Calculated properties

NbSe₂Cl₂, atomically thin sheet
functional: DFT-HSE06
calculated bandgap: 2.16 eV

CsNiF₃ (Pm-3m)
functional: DFT-PBEsol
average volume per atom: 14.2 Å^3/atom
measured: CsNiF3 (P63/mmc): volume = 17.60 Å³/atom (diffraction)